Computed values

1. CuAgCr2Sn2Se8 [Imm2]: PBEsol (remark: doubtful: it includes the strain energy of another functional's geometry) formation energy -0.36 eV/atom
2. Ta₄Co₇RuAl₄ [P4̄3m]: PBEsol formation energy -0.48 eV/atom
3. Mg₄ScZn₅ [P4/mmm]: PET-OMat-S (machine-learned potential) formation energy -0.15 eV/atom
4. CaSi₂O₅ [P1̄]: LDA (remark: doubtful: it includes the strain energy of another functional's geometry) formation energy -3.31 eV/atom; vs expt.: formation enthalpy = -2483 kJ/mol (by high-temperature oxide melt calorimetry)
5. Nb₂WS₅Se [Cm], two-dimensional structure, 1 layer thick: vdW-DF (remark: doubtful: it includes the strain energy of another functional's geometry) formation energy -0.98 eV/atom
6. CrPt₃ [P6₃/mmc]: MACE-MPA-0 (machine-learned potential) formation energy -0.21 eV/atom
7. Zr₄Co₃RuSi₄ [P1̄]: HSE06 (remark: doubtful: it includes the strain energy of another functional's geometry) formation energy -0.76 eV/atom
8. Y₂Sc₂CSn₂ [I4/mmm]: MACE-MPA-0 (machine-learned potential) formation energy -0.86 eV/atom
9. TiSn₃S₃Se₅ [Pm]: LDA (remark: doubtful: it includes the strain energy of another functional's geometry) formation energy -0.56 eV/atom
10. Al₅S₆ [C2/m]: HSE06 (remark: doubtful: it includes the strain energy of another functional's geometry) formation energy -0.82 eV/atom
11. Cs2RbCr3Se6 [Cm]: PBEsol formation energy -0.75 eV/atom
12. Zr₈OsRu [P1̄]: PET-OMAD-S (machine-learned potential) formation energy -0.26 eV/atom
13. Sn₃PtS₇Te [R3m]: PBEsol formation energy -0.38 eV/atom
14. CdSnAsSb [R3m]: optB86b-vdW (remark: doubtful: it includes the strain energy of another functional's geometry) formation energy -0.02 eV/atom
15. Ca₆Sb₅P [P31m]: LDA formation energy -0.98 eV/atom
16. La₂Ni₂Ag [P4/mbm]: r²SCAN formation energy -0.27 eV/atom
17. Lu4Te3S3O [C2]: PBEsol formation energy -1.80 eV/atom
18. ordered In₀.₅Al₀.₅P [Cm]: PBEsol formation energy -0.38 eV/atom
19. Hf₂Nb₂Zn [I4/mmm]: PET-OMAD-S (machine-learned potential) formation energy -0.10 eV/atom
20. Sn2ZnO3 [Pmn21]: HSE06 formation energy -1.21 eV/atom
21. Sc₄SiPS₂ [I4̄m2]: HSE06 (remark: doubtful: it includes the strain energy of another functional's geometry) formation energy -1.71 eV/atom
22. LaCo2Ga5 [Immm]: MS-B86bl (remark: doubtful: it includes the strain energy of another functional's geometry) formation energy -0.48 eV/atom
23. Hf₃Zr₅Au₈In₄ [Amm2]: r2SCAN+rVV10 formation energy -0.59 eV/atom
24. Mg4ZnIn5 [P4/mmm]: BEEF-vdW (remark: doubtful: it includes the strain energy of another functional's geometry) formation energy -0.02 eV/atom
25. Pd₂AuZn [Fm3̄m]: r2SCAN+SOC formation energy -0.35 eV/atom
26. Ti₂TaGe₆ [C222]: HSE06 (remark: doubtful: it includes the strain energy of another functional's geometry) formation energy -0.39 eV/atom
27. Ti₄Co₃ [P6₃/m]: PBEsol formation energy -0.29 eV/atom
28. HfTaGe [Pnma]: LDA (remark: doubtful: it includes the strain energy of another functional's geometry) formation energy -0.62 eV/atom
29. Zr₃N₂ [R3m]: LDA (remark: doubtful: it includes the strain energy of another functional's geometry) formation energy -1.69 eV/atom
30. In₂GaAlSe₆ [C2/c]: MACE-MPA-0 (machine-learned potential) formation energy -0.59 eV/atom
31. Ti3Nb3Rh4Cu4Al2 [Fmm2]: mBEEF (remark: doubtful: it includes the strain energy of another functional's geometry) formation energy -0.36 eV/atom
32. Ti₃V₃Pb₂O [P1]: PBEsol formation energy -0.55 eV/atom